Simulation summary

1. Ag7Ba4Cu in Fmm2, #42: SevenNet-0 (machine-learned potential) incompressibility 34 GPa
2. IrPt in P4/nmm, #129: r2SCAN incompressibility 314 GPa; vs lab value: Ir0.5Pt0.5 (fcc solid solution, Fm-3m): bulk modulus 321 GPa (300 K, synchrotron XRD in diamond anvil cell)
3. Cl4Cu2Zn in P-42m, #111: LDA incompressibility 37 GPa
4. ordered Al0.75In0.25P0.25As0.25Sb0.5 in Cm, #8: PBEsol incompressibility 59 GPa
5. Al5Cu in Pmmm, #47: PBEsol incompressibility 94 GPa
6. CHgNiRh2 in P4/mmm, #123: HSE06 incompressibility 228 GPa
7. AsLi3SSe3 in Cm, #8: PET-MAD-S 1.6 (machine-learned potential) incompressibility 29 GPa
8. Cd2Sc in P6/mmm, #191: HSE06 incompressibility 66 GPa
9. Au2CdSSe2SiTe in Cm, #8: PBEsol incompressibility 36 GPa
10. Rb4Na2PAs in P-6m2: PET-MAD-S 1.6 (machine-learned potential) incompressibility 15 GPa
11. Li2NbO6Sb in R-3, #148: PBEsol incompressibility 148 GPa
12. Ca3STe2 in P-3m1: PBEsol incompressibility 46 GPa
13. Pt3Se4Te2 in Cm, #8: rVV10 incompressibility 56 GPa
14. ordered Sc0.25Ga0.5Al0.25N in P-42m, #111: PET-OMat-S (machine-learned potential) incompressibility 160 GPa
15. Ag3Al4CuMg4 in P2/m, #10: SevenNet-0 (machine-learned potential) incompressibility 71 GPa
16. Cu2PS4 in I-42m: HSE06 (remark: doubtful: it relaxed to a cell whose proportions differ from the given one's by over 8%) incompressibility 46 GPa